{"formula": "YCrO3", "sg": "Pnma", "xc": "WC", "remark": "not the ground state", "largest local magnetic moment (spin contribution) [μB]": 2.678, "measured": "ordered moment 2.96 μB (for Cr, 4.2 K)"}
{"formula": "hexagonal Ti₃Fe₃Sn₂", "sg": "#187", "xc": "vdW-DF-C09", "net magnetization [μB/atom]": 0.57}
{"formula": "AlB2-type TaB2", "sg": "P6/mmm", "case": "+2.25% shear strain between [11-20] and [1-100]", "xc": "DFT-PBE", "remark": "without LO-TO splitting", "maximum zone-center phonon frequency (no LO-TO splitting) [cm⁻¹]": 822}
{"formula": "orthorhombic In₂GaN₃", "sg": "#44", "xc": "PET-OMAD-S (machine-learned potential)", "mean atomic volume [Å^3/atom]": 14.0}
{"formula": "tetragonal MnCoPd₃Ni₃", "sg": "#115", "xc": "SCAN", "net magnetization [μB/atom]": 1.18}
{"formula": "W₃S₅Te", "case": "2D sheet, biaxial in-plane strain ε = +1.5%", "xc": "DFT-PBEsol", "remark": "doubtful", "CBM depth below vacuum [eV]": 3.60}
{"formula": "trigonal Ga₄Se₃S", "sg": "#156", "case": "+1.8% shear, axes [112̄0] and [0001]", "xc": "HSE06@PBE", "calculated bandgap [eV]": 1.64}
{"formula": "ZnSe", "case": "+1% uniaxial strain parallel to [111]", "xc": "RPBE", "calculated bandgap [eV]": 1.13, "measured": "unstrained ZnSe (cubic, F-43m): band gap 2.8 eV"}
{"formula": "orthorhombic Ta₂O₅", "sg": "#25", "xc": "DFT-PBE", "direction-averaged hole mass mh (harmonic mean) [mₑ]": 1.852}
{"formula": "orthorhombic ZrTi₂N₃", "sg": "#71", "case": "(001)-plane biaxial strain: -2%", "xc": "DFT (r2SCAN)", "D(E) averaged from about 0.2 eV below to about 0.2 eV above EF [states/eV per atom]": 0.403, "E_strain [meV/atom]": 15.80, "half-trace of the in-plane stress tensor (compression negative) [GPa]": -12.20}
{"formula": "tetragonal AuBi₃", "sg": "#123", "xc": "DFT-PBEsol", "remark": "doubtful", "D(E) averaged from about 0.2 eV below to about 0.2 eV above EF [states/eV per atom]": 0.413, "mean Fermi speed [10⁵ m/s]": 10.96, "relative energy vs. the Fm3̄m polymorph [meV/atom]": -3.04}
{"formula": "rhombohedral MgCdSn₂O₆", "sg": "#146", "case": "+1% biaxial strain parallel to (0001), zero out-of-plane strain", "xc": "HSE06@PBE", "calculated minimum direct band gap [eV]": 3.299}
{"formula": "orthorhombic Hf₂SnGeO₈", "sg": "#65", "case": "(001)-plane biaxial strain: +1%", "xc": "SCAN", "average electron effective mass [mₑ]": 0.35}
{"formula": "trigonal Si₄Ge₃Sn", "sg": "#156", "xc": "DFT-PBEsol", "mean atomic volume [Å^3/atom]": 22.5}
{"formula": "monoclinic NbTi₃O₈", "sg": "#12", "xc": "optB86b-vdW", "remark": "doubtful: it includes the strain energy of another functional's geometry", "heat of formation [eV/atom]": -3.10}
{"formula": "rhombohedral LiVSe₂", "sg": "#166", "xc": "optB86b-vdW", "DOS(EF) [states/eV per atom]": 1.471, "mean Fermi speed [10⁵ m/s]": 0.866, "near-EF spin polarization [%]": 100, "largest local magnetic moment (spin contribution) [μB]": 1.910}
{"formula": "InTe", "case": "2D sheet", "xc": "DFT-PBE", "calculated bandgap [eV]": 1.33}
{"formula": "hexagonal TaSe₂", "sg": "#194", "case": "pressurized to 2 GPa", "xc": "PBE+D3(BJ)", "mean atomic volume [Å^3/atom]": 20.7, "measured": "TaSe2 (P63/mmc) at ambient pressure: volume 21.58 Å³/atom (diffraction)"}
{"formula": "monoclinic Hf₅NbC₆", "sg": "#12", "xc": "DFT-PBEsol", "D(E) averaged from about 0.4 eV below to about 0.4 eV above EF [states/eV per atom]": 0.191}
{"formula": "trigonal YAl₂Si₂", "sg": "#164", "case": "-1.2% uniaxial strain parallel to [11̄00]", "xc": "DFT (r2SCAN)", "mean lateral strain ε_lat [%]": 0.331}
{"formula": "rhombohedral Sn₂GeSi", "sg": "#160", "case": "+2.4% uniaxial strain parallel to [112̄0]", "xc": "DFT-PBE", "mean atomic volume [Å^3/atom]": 29.3}
{"formula": "rhombohedral SnC₇", "sg": "#146", "xc": "DFT (r2SCAN)", "heat of formation [eV/atom]": 1.46}
{"formula": "rhombohedral InGaO₃", "sg": "#161", "xc": "DFT (LDA)", "calculated minimum direct band gap [eV]": 1.743, "measured": "InGaO3 (β-Ga2O3 type, C2/m): band gap 3.3 eV (approximate)"}
{"formula": "wurtzite GaAs", "sg": "P63mc", "xc": "WC", "remark": "doubtful: it includes the strain energy of another functional's geometry", "total energy with respect to the NiAs structure type [meV/atom]": -263.6}